First-principles data

| Crystal | Symmetry | Case | Theory | Remark | Result | measured |
|---|---|---|---|---|---|---|
| AlGa₂Sb₃ | P3m1, No. 156 | - | DFT-HSE06 | - | calculated band gap 0.96 eV | - |
| CdO₆Pb₂Te | Fm3̄m, No. 225 | - | r²SCAN0 | - | calculated band gap 4.74 eV | - |
| SbCrF6 | R-3 | - | DFT-r2SCAN | - | CBM effective mass 1.02 mₑ | - |
| LaO₃Y | P2₁/m, No. 11 | - | DFT-HSE06 | - | calculated smallest valence-to-conduction band gap at the same k-point 4.213 eV | - |
| L12 TaCo3 | Pm-3m | +1.5% biaxial strain in the (001) plane | DFT-HSE06 | - | average volume per atom 11.7 A^3/atom | unstrained TaCo3 (Pm-3m): volume 12.36 Å³/atom (diffraction) |
| GaHfMo | Imma, No. 74 | - | DFT-PBEsol | without LO-TO splitting | maximum zone-center phonon frequency (no LO-TO splitting) 348 cm^-1 | - |
| 1:2 ordered perovskite Ba₃CaO₉Ta₂ | - | - | DFT-r2SCAN | without LO-TO splitting | maximum zone-center phonon frequency (no LO-TO splitting) 827 cm^-1 | - |
| Br₆In₂NaY | R3, No. 146 | +3.6% shear strain between [0001] and [11-20] | DFT-HSE06 | - | calculated smallest valence-to-conduction band gap at the same k-point 4.337 eV; elastic strain energy 0.841 meV per atom; shear component of the stress tensor 0.206 GPa | - |